Computed values

Formula	Symmetry	Theory	ΔH<sub>f</sub> [eV atom⁻¹]	lab value
Ba2AgO3	Immm	r2SCAN+rVV10	-2.1	-
Cr<sub>2</sub>Sr<sub>3</sub>Ge<sub>3</sub>O<sub>12</sub> garnet	-	r2SCAN+rVV10	-2.6	-
NiPd3Hg2Al3	Amm2	DFT (r2SCAN)	-0.6	-
CsLa2Ir2Si7	Cmcm	DFT-PBEsol	-0.7	-
monoclinic Ti<sub>5</sub>Cu<sub>2</sub>O<sub>12</sub>	P2<sub>1</sub>/c	r2SCAN+U	-2.7	-
Ag2S	Fd-3m	DFT (r2SCAN)	0.0	Ag2S (P21/c): formation enthalpy = -32 kJ/mol (298 K, thermochemical tables)
orthorhombic PtNiGeSi	Pmn2<sub>1</sub>	DFT (r2SCAN)	-0.5	-
triclinic In<sub>8</sub>Ge<sub>7</sub>O<sub>28</sub>C	P1	revTPSS	-1.6	-
rhombohedral BiCu<sub>2</sub>Na<sub>4</sub>Rb<sub>6</sub>Sb<sub>3</sub>	R-3m	r2SCAN+rVV10	-0.5	-
tetragonal Mo<sub>4</sub>Si<sub>7</sub>	P-4c2	DFT (r2SCAN)	-0.3	-
monoclinic BiYO<sub>4</sub>	P2/c	DFT (r2SCAN)	-2.2	-
tetragonal Sc<sub>2</sub>AsS	I4<sub>1</sub>/amd	DFT (r2SCAN)	-1.9	-
K4ZnSe3	P21/m	r2SCAN+rVV10	-1.2	-
trigonal ZnCuLiTe<sub>2</sub>	P3m1	hybrid DFT (HSE06)	-0.6	-
rhombohedral LiSbTe<sub>2</sub>	R-3m	r2SCANh	-0.5	-
K8PdTa7O23F	P4mm	r2SCANh	-2.7	-